Simulation summary

crystal & space group & system & functional & atomic volume [Å³/atom] & expt. \\
\hline
hexagonal Y$_{2}$AgAuTe & No. 187 & under 1.5 GPa & GGA-PBEsol & 25.1 & - \\
orthorhombic In$_{3}$Al$_{2}$P$_{4}$Sb & No. 44 & [100] axis strained uniaxially by +1.6% & r²SCAN & 25.4 & - \\
tetragonal PdPb$_{2}$ & No. 140 & - & GGA-PBEsol & 22.9 & volume 22.95 Å³/atom (diffraction) \\
tetragonal Pt$_{4}$Zn & No. 87 & - & HISS & 14.8 & - \\
orthorhombic Cd$_{2}$SnO$_{4}$ & No. 55 & biaxial ε$_{∥}$ = +2.4%, (100) plane & r²SCAN & 13.0 & unstrained Cd2SnO4 (Pbam): volume 12.51 Å³/atom (diffraction) \\
AlB2-type CaSi$_{2}$ & - & under 5 GPa & HSE & 18.9 & CaSi2 (P-3m1) at ambient pressure: volume 22.25 Å³/atom (diffraction) \\
tetragonal NbIr$_{2}$Pt & No. 123 & - & HISS & 14.7 & - \\
orthorhombic W$_{3}$Zn$_{2}$CdAl$_{6}$ & No. 69 & - & HSE12 & 15.1 & - \\
orthorhombic HRhS$_{2}$ & No. 31 & biaxial ε$_{∥}$ = -2%, (010) plane & vdW-DF-cx & 15.4 & - \\
C5Si3 & Cm & - & r²SCAN & 9.2 & - \\
hexagonal CsBaCO$_{3}$F & No. 187 & - & r²SCAN & 19.8 & - \\
orthorhombic CaMgRh$_{2}$C$_{2}$ & No. 69 & - & MS-PBEl & 15.1 & - \\